DFT results

r²SCAN gives CdB2GeO6 (space group R-3) (remark: without LO-TO splitting) a top optical phonon of 1246 cm-1.

HSE predicts that NiCu2In4 intermetallic (space group R-3m) (+3% (0001) biaxial strain) (remark: without LO-TO splitting) has a top optical phonon of 235 cm-1.

PET-MAD-S 1.6 (machine-learned potential) gives HgPb3STe3 (space group R3m) (remark: without LO-TO splitting) a top optical phonon of 181 cm-1.

rVV10 predicts that AsOF (space group P-1) (at a pressure of 8 GPa) (remark: without LO-TO splitting) has a top optical phonon of 642 cm-1.

HSE gives Cd2ScBiO6 (cadmium scandium bismuth oxide) (space group R3) (remark: without LO-TO splitting) a top optical phonon of 675 cm-1.

GGA-PBEsol predicts that Heusler InPd2Mn (remark: without LO-TO splitting) has a top optical phonon of 190 cm-1.

r²SCAN gives CuNiO2 (space group C2/m) (+1% biaxial strain in the (001) plane) (remark: doubtful; without LO-TO splitting) a top optical phonon of 545 cm-1.

r2SCAN+D3(BJ) predicts that Zn2CaTeO6 (space group R3) (remark: without LO-TO splitting) has a top optical phonon of 725 cm-1.

PET-OMat-S (machine-learned potential) predicts that TiSiC2 (space group P-4m2) (remark: without LO-TO splitting) has a top optical phonon of 731 cm-1.

MACE-MPA-0 (machine-learned potential) gives ordered Mg0.5Hg0.5S (space group I41/amd) (remark: without LO-TO splitting) a top optical phonon of 236 cm-1.

PBEsol+D3(BJ) gives Cs2AlCl5 (space group P4/mmm) (remark: without LO-TO splitting) a top optical phonon of 396 cm-1.

r²SCAN gives zincblende zinc telluride (+0.8% axial strain in the [111] direction) (remark: without LO-TO splitting) a top optical phonon of 175 cm-1. When unstrained ZnTe (zinc blende, F-43m) is measured, the highest zone-centre phonon is 177 cm⁻¹ (single crystal, 300 K, off-resonance Raman).

GGA-PBEsol predicts that GeV2C2Sn (space group P3m1) (remark: without LO-TO splitting) has a top optical phonon of 603 cm-1.

PET-MAD-S 1.6 (machine-learned potential) gives tungsten monosulfide (WS) (space group I41md) (remark: without LO-TO splitting) a top optical phonon of 410 cm-1.

r2SCAN+D3(BJ) gives Ga2Mg2Se3Te2 (space group P-3m1) (remark: without LO-TO splitting) a top optical phonon of 325 cm-1.

HSE predicts that NiAs-type AlAs (space group P63/mmc) (-2.4% biaxial strain in the (0001) plane) (remark: without LO-TO splitting) has a top optical phonon of 382 cm-1. Experimentally, unstrained AlAs (zinc blende, F-43m) has a highest zone-centre phonon of 363 cm⁻¹ (Raman).

GGA-PBEsol predicts that VMoC2 (vanadium molybdenum carbide) (space group R3m) (remark: without LO-TO splitting) has a top optical phonon of 747 cm-1.

GGA-PBEsol gives In2P2S2Te5Se (space group P1) (+1% [010] uniaxial strain, lateral dimensions fixed) (remark: without LO-TO splitting) a top optical phonon of 505 cm-1.

GGA-PBEsol gives CsCaLaCl6 (cesium calcium lanthanum chloride) (space group P312) (remark: without LO-TO splitting) a top optical phonon of 247 cm-1.

PET-OMAD-S (machine-learned potential) predicts that Ti2CuAl (space group Pmmm) (remark: without LO-TO splitting) has a top optical phonon of 332 cm-1.

HSE predicts that Na2ScAsS4 (space group P2/m) (remark: without LO-TO splitting) has a top optical phonon of 332 cm-1.

SevenNet-0 (machine-learned potential) gives ordered Ba0.5Sr1.5Zn (space group P4mm) (+2% axial strain in the [001] direction) (remark: without LO-TO splitting) a top optical phonon of 106 cm-1.

r²SCAN predicts that VNa3S3Se (space group R3m) (constrained to the Ag3VS3Se lattice) (remark: without LO-TO splitting) has a top optical phonon of 496 cm-1.

GGA-PBEsol gives CaAu2Si2 (calcium gold silicide) (space group I4/mmm) (constrained to the CaAu2Ge2 lattice) (remark: without LO-TO splitting) a top optical phonon of 359 cm-1.

GGA-PBEsol gives SrTiN2 (strontium titanium nitride) (space group P4/nmm) (remark: without LO-TO splitting) a top optical phonon of 811 cm-1.

r²SCAN predicts that BaCoCuP2 (space group I-4m2) (remark: without LO-TO splitting) has a top optical phonon of 341 cm-1.

MACE-MPA-0 (machine-learned potential) predicts that ReAg8 (space group I4/mmm) (remark: without LO-TO splitting) has a top optical phonon of 142 cm-1.

GGA-PBEsol predicts that SnAlNaTeSe3 (space group P1) (remark: without LO-TO splitting) has a top optical phonon of 375 cm-1.

GGA-PBEsol gives Zn4InGaO7 (zinc indium gallium oxide) (space group P63/mmc) (-1.2% (11-20) biaxial strain) (remark: without LO-TO splitting) a top optical phonon of 632 cm-1.

r2SCAN+D3(BJ) gives zirconium triselenide (ZrSe3) (space group P21/m) (+1.5% (001) biaxial strain) (remark: without LO-TO splitting) a top optical phonon of 306 cm-1. Experimentally, unstrained ZrSe3 (ZrSe3 type, P21/m) has a highest zone-centre phonon of 302 cm⁻¹ (Ag mode, Se-Se pair stretch, Raman).

rVV10 gives ordered Zr0.5Ti0.5Se2 (space group P2/m) (-3% [010] uniaxial strain, lateral dimensions fixed) (remark: without LO-TO splitting) a top optical phonon of 275 cm-1.

GGA-PBEsol predicts that VPd7 (space group Fm-3m) (remark: without LO-TO splitting) has a top optical phonon of 244 cm-1.